Compound  Symmetry  System  Theory  min. Eg^dir (G0W0, r2SCAN start) [eV]  Minimum direct gap minus fundamental gap from G0W0 on top of r2SCAN [eV]  experimental value
BiHgO2I  P21/m  start: r²SCAN  G0W0 from r2SCAN  2.80  0.08  -
Br2 Cl1 Cs1 Sn1  Pnma  start: r²SCAN  G0W0 from r2SCAN  2.07  0.00  Br2 Cl1 Cs1 Sn1 (alloy, Pm-3m): band gap = 2.1 eV (diffuse reflectance)